{"formula": "hexagonal Al4SiC4", "xc": "DD-PBE0", "calculated smallest direct gap [eV]": 2.665, "measured": "smallest direct gap = 3.2 eV (hexagonal wurtzite-type Al4SiC4, phase modulated spectroscopic ellipsometry)"}
{"formula": "orthorhombic NaInH4", "sg": "#63", "xc": "HSE06", "remark": "doubtful: it includes the strain energy of another functional's geometry", "energy of formation [eV/atom]": 0.0}
{"formula": "tetragonal SnNb2GaSb2", "sg": "#115", "xc": "r2SCAN", "lowest optical phonon at the zone centre (negative if imaginary) [cm⁻¹]": 92.60}
{"formula": "rhombohedral HfSnPtSe6", "sg": "#146", "case": "at a pressure of 3 GPa", "xc": "HSE06+D3(BJ)", "remark": "without LO-TO splitting", "top optical phonon [cm-1]": 247}
{"formula": "K4CaSnSe2Te2", "sg": "Pm", "case": "on the lattice of K4SnPbSe2Te2", "xc": "HSE06", "calculated band gap [eV]": 1.8}
{"formula": "NbCrN", "sg": "P4/nmm", "case": "+2% uniaxial strain along [001]", "xc": "optB88-vdW", "density of states within about 0.2 eV of the Fermi level [states/eV per atom]": 0.396, "energy relative to the unstrained cell [meV/atom]": 5.694, "uniaxial stress, positive in tension [GPa]": 7.853}
{"formula": "tetragonal KSrNb2O6", "sg": "#123", "xc": "SevenNet-0 (machine-learned potential)", "lowest optical phonon at the zone centre (negative if imaginary) [cm⁻¹]": 81.81}
{"formula": "B3 beryllium telluride", "case": "under uniaxial strain of +1.5% in the [001] direction", "xc": "GLLB-SC", "calculated band gap [eV]": 3.1, "measured": "unstrained BeTe (zinc blende, F-43m): band gap = 2.8 eV (300 K, indirect, optical reflection)"}
{"formula": "orthorhombic MgNb2O5", "sg": "#63", "xc": "r2SCAN+rVV10", "volume [Å³/atom]": 14}
{"formula": "monoclinic Mg2CdZnTe4", "sg": "#8", "xc": "PBEsol", "volume [Å³/atom]": 32}
{"formula": "rhombohedral Zn6MgS6Se", "sg": "#160", "xc": "PET-OMat-S (machine-learned potential)", "bulk modulus [GPa]": 65}
{"formula": "cubic AgGa7", "sg": "#225", "xc": "PET-OMat-S (machine-learned potential)", "lowest optical phonon at the zone centre (negative if imaginary) [cm⁻¹]": 34.05}
{"formula": "rhombohedral InGa4PAs4", "sg": "#160", "xc": "PET-OMAD-S+D3(BJ) (machine-learned potential)", "lowest optical phonon at the zone centre (negative if imaginary) [cm⁻¹]": 33.51}
{"formula": "orthorhombic AgTlSSe", "sg": "#24", "xc": "PET-OMat-S (machine-learned potential)", "energy of formation [eV/atom]": -0.2}
{"formula": "Cs2SiS3", "sg": "C2/m", "xc": "LDA", "energy of formation [eV/atom]": -1.3}
{"formula": "tetragonal Cs3TaO8", "sg": "#121", "xc": "PET-OMAD-S (machine-learned potential)", "remark": "without LO-TO splitting", "top optical phonon [cm-1]": 882, "measured": "highest zone-centre phonon = 830 cm⁻¹ (powder, room-temperature Raman)"}
{"formula": "cubic LiSr4B3N6", "sg": "#229", "xc": "r2SCAN", "remark": "without LO-TO splitting", "top optical phonon [cm-1]": 1700}
{"formula": "cubic Pd3Rh", "sg": "#221", "case": "using the Pd3Ag cell parameters", "xc": "PBEsol+SOC", "density of states within about 0.2 eV of the Fermi level [states/eV per atom]": 1.963}
{"formula": "monoclinic Mg6SSe2Te3", "sg": "#6", "xc": "MACE-MPA-0 (machine-learned potential)", "volume [Å³/atom]": 30}
{"formula": "tetragonal Ti2ZnSi", "sg": "#123", "xc": "SevenNet-0 (machine-learned potential)", "remark": "without LO-TO splitting", "top optical phonon [cm-1]": 434}
{"formula": "tetragonal Sr4GeS5", "sg": "#79", "xc": "HSE06", "remark": "without LO-TO splitting", "top optical phonon [cm-1]": 279}
{"formula": "tetragonal LiZn2GaS4", "sg": "#121", "case": "at a pressure of 10 GPa", "xc": "r2SCAN", "static permittivity": 7}
{"formula": "monoclinic Ta2VFe2Co", "sg": "#12", "xc": "PBEsol", "bulk modulus [GPa]": 256}
{"formula": "RbLaIn2Cl6", "sg": "R3", "case": "+0.8% biaxial strain in the (10-10) plane", "xc": "r2SCANh", "calculated smallest direct gap [eV]": 4.628}
{"formula": "cubic ZrNbMoRu", "sg": "#216", "xc": "optB88-vdW", "calculated band gap [eV]": 0.0}
{"formula": "rhombohedral Cu3VS3Se", "sg": "#160", "case": "+1.5% strain along [11-20], no Poisson relaxation", "xc": "WC", "energy relative to the unstrained cell [meV/atom]": 1.000, "uniaxial stress, positive in tension [GPa]": 1.078}
{"formula": "AuAgZn2", "sg": "Fm-3m", "xc": "HSE06", "density of states within about 0.2 eV of the Fermi level [states/eV per atom]": 0.205, "mean Fermi velocity [10⁵ m/s]": 16.50}
{"formula": "monoclinic Nb5Ga", "sg": "#10", "xc": "PET-MAD-S 1.6 (machine-learned potential)", "highest zone-centre vibration of the computed cell [cm⁻¹]": 230.8}
{"formula": "trigonal selenium", "xc": "HSE06+D3(BJ)", "calculated smallest direct gap [eV]": 1.817, "measured": "smallest direct gap = 1.95 eV (at an unstated temperature)"}
{"formula": "rhombohedral AuGeP", "sg": "#160", "xc": "PBEsol", "bulk modulus [GPa]": 76}
{"formula": "triclinic NaVOBr3Cl", "sg": "#1", "xc": "HSE06", "calculated band gap [eV]": 1.7}
{"formula": "tetragonal CuIn2AsSe2", "sg": "#119", "xc": "HISS", "volume [Å³/atom]": 26}